Computed values

r²SCAN+rVV10 gives CoRu11O48 (P1) a B0 of 17 GPa. r²SCAN gives La2Pt6Al (R-3m) a B0 of 166 GPa. r²SCAN+rVV10 predicts that Sc2SbI2 (R-3m) has a B0 of 29 GPa. r²SCAN predicts that Ca5Pt2 (C2/c) has a B0 of 39 GPa. GGA-PBEsol gives MAX-phase Mo2GaC a B0 of 208 GPa. r²SCAN gives La4Ag3Ga (P4/mmm) a B0 of 54 GPa. r²SCAN predicts that Sr3Fe3TaSi2O14 (P321) has a B0 of 98 GPa. r²SCAN gives LuVO4 (Cmcm) a B0 of 81 GPa. In the lab, LuVO4 (I41/amd) shows a bulk modulus of 147 GPa (powder, high-pressure X-ray diffraction in methanol-ethanol). r²SCAN predicts that Sc7Rh2Te2 (Imm2) has a B0 of 82 GPa. r²SCAN+rVV10 gives InTe2 (P-3m1) a B0 of 51 GPa. r²SCAN gives K2HoWO4(PO4) (Ibca) a B0 of 60 GPa. r²SCAN gives La2Al7 (C2/m) a B0 of 71 GPa. r²SCAN+rVV10 predicts that MgMnF5 (P-1) has a B0 of 58 GPa. r²SCAN predicts that KPrMo2O8 (C2/c) has a B0 of 66 GPa. r²SCAN gives GaAl2As3 (Cc) a B0 of 75 GPa. r²SCAN predicts that TiBe15Si16As32 (I-4) has a B0 of 82 GPa. r²SCAN+rVV10 predicts that Ti5CN4 (R-3m) has a B0 of 294 GPa. r²SCAN gives LaB2O4F (Pbca) a B0 of 85 GPa. r²SCAN+rVV10 gives InSbSe3 (Pnma) a B0 of 30 GPa. r²SCAN+U predicts that double perovskite Sr2CuTeO6 has a B0 of 134 GPa. r²SCAN+rVV10 gives CuIn31Te16S32 (Cm) a B0 of 20 GPa. r²SCAN+rVV10 predicts that KGeP (P63mc) has a B0 of 42 GPa. r²SCAN+rVV10 gives Sr2Sn (Pnma) a B0 of 28 GPa. r²SCAN+rVV10 predicts that LaPdIn4 (Cmcm) has a B0 of 75 GPa.